First-principles data

compound; space group; system; expt.; theory; remark; highest optical phonon frequency at Γ [cm-1]
GaAlIn2Sb4; Cm, No. 8; -; -; GGA-PBEsol; without LO-TO splitting; 304
Hg3Cd2Se5; R3m, No. 160; at the lattice parameters of Hg3Zn2Se5; -; SevenNet-0 (machine-learned potential); without LO-TO splitting; 199
Ag4SnSb; P4/mmm, No. 123; +0.5% (110) biaxial strain; -; r²SCAN; without LO-TO splitting; 145
Na2TeF6; P-31m, No. 162; -; -; r²SCAN; without LO-TO splitting; 520
Ta8Si3C; P422, No. 89; -; -; MACE-MPA-0 (machine-learned potential); without LO-TO splitting; 408
NbNi2; Cmcm, No. 63; -0.8% (001) biaxial strain; -; r²SCAN; without LO-TO splitting; 252
Pd2GeO6; C2/m, No. 12; -; -; r2SCAN+rVV10; without LO-TO splitting; 625
La2PdCuGe2; P-6m2; -; -; PET-OMat-S (machine-learned potential); without LO-TO splitting; 211
ZrPdAgSn; F-43m; -; -; r²SCAN; without LO-TO splitting; 153
Mg3HgO4; Imm2, No. 44; -; -; GGA-PBEsol; without LO-TO splitting; 587
La5Ag; P4/mmm, No. 123; +1% (110) biaxial strain; -; PET-OMat-S (machine-learned potential); without LO-TO splitting; 92
ZrGeO4; I41/amd, No. 141; +1% (001) biaxial strain; unstrained ZrGeO4 (I41/a): highest zone-centre phonon 802 cm⁻¹ (powder, Raman spectroscopy); r²SCAN; without LO-TO splitting; 893